* Ba3MoS6 (P1): DFT-r2SCAN calculated least direct gap 1.42 eV
* zirconia (ZrO<sub>2</sub>) (I4/mmm, no. 139): DFT-HSE06 calculated least direct gap 4.84 eV, calculated band gap with spin-orbit coupling 4.27 eV; vs lab value: ZrO2 (monoclinic, P21/c): smallest direct gap 5.3 eV (electron energy loss spectroscopy); ZrO2 (phase not stated): band gap 5.8 eV (indirect)
* ordered In<sub>0.25</sub>Al<sub>0.75</sub>As (P-43m, no. 215): DFT-HSE06 calculated least direct gap 2.18 eV
* Ca<sub>2</sub>BeO<sub>3</sub> (Cmcm, no. 63): DFT-HSE06 calculated least direct gap 5.15 eV
* B1 calcium selenide: DFT-HSE06 calculated least direct gap 4.03 eV; vs lab value: smallest direct gap 4.9 eV
* CoF3 (C2/m): r²SCAN+U calculated least direct gap 2.49 eV
* Co2InAlO6 (P21/c): r²SCAN+U calculated least direct gap 2.59 eV
* Mg<sub>4</sub>HfN<sub>4</sub> (Pnnm, no. 58): DFT-r2SCAN calculated least direct gap 2.23 eV